Computed values

Q: What does r2SCAN meta-GGA give for orthorhombic MgCd3Se3Te in Pmm2, No. 25 ((001) biaxial strain, ε = +0.5%)?
A: The average volume per atom is 24.0 Å³/atom.

Q: What does DFT-LDA give for trigonal Cs2LiMnH6 in P-3m1, No. 164?
A: The average volume per atom is 14.8 Å³/atom.

Q: What does BEEF-vdW give for LuNi3Si2 in P6/mmm?
A: The average volume per atom is 13.8 Å³/atom.

Q: What does r2SCAN meta-GGA give for Ta6O in C2/m (at 6 GPa)?
A: The average volume per atom is 15.9 Å³/atom.

Q: What does vdW-DF3-opt2 give for tetragonal Rb2GeBr2I2 in I4/mmm, No. 139?
A: The average volume per atom is 38.4 Å³/atom.

Task: estimate the PET-OMat-S (machine-learned potential) result for TaRuP in Pnma.
Answer: average volume per atom 14.2 Å³/atom

Q: What does PET-OMat-S (machine-learned potential) give for hexagonal ZrCr6Ge6 in P6/mmm, No. 191 (uniaxial strain ε = -2.25% along [0001])?
A: The average volume per atom is 13.9 Å³/atom.

Task: estimate the HSE06+D3 result for triclinic C7H3ClN2O2 in P-1, No. 2 (uniaxial strain ε = -0.8% along [010]).
Answer: average volume per atom 12.6 Å³/atom
When unstrained C7H3ClN2O2 (P-1) is measured, the volume is 12.91 Å³/atom (294 K, diffraction).

Q: What does r2SCAN meta-GGA give for rhombohedral Al5N3PAs in R3m, No. 160 (P = 10 GPa) (remark: doubtful: the cell's symmetry or starting geometry may have kept it from a lower structure)?
A: The average volume per atom is 12.8 Å³/atom.

Task: estimate the PET-OMat-S (machine-learned potential) result for hexagonal AlB2 in P6/mmm, No. 191 (uniaxial strain ε = -2% along [1-100]).
Answer: average volume per atom 8.4 Å³/atom

Task: estimate the DFT (PBEsol) result for CrCo2B4 in Immm.
Answer: average volume per atom 7.5 Å³/atom

Q: What does r2SCAN meta-GGA give for cubic HfPtCuIn in F-43m, No. 216?
A: The average volume per atom is 16.9 Å³/atom.

Q: What does DFT (PBEsol) give for La2Ni4ZnGa3 in P-4m2 (-2.4% uniaxial strain along [110])?
A: The average volume per atom is 16.8 Å³/atom.

Task: estimate the PET-OMAD-S (machine-learned potential) result for rhombohedral Ga3AsTe3 in R3m, No. 160 (P = 1.5 GPa).
Answer: average volume per atom 25.1 Å³/atom

Task: estimate the r2SCAN meta-GGA result for AuSnAs in C2.
Answer: average volume per atom 25.2 Å³/atom

Task: estimate the MACE-MPA-0 (machine-learned potential) result for monoclinic PtPdSi2 in P21/m, No. 11 ((100) biaxial strain, ε = -3%).
Answer: average volume per atom 14.5 Å³/atom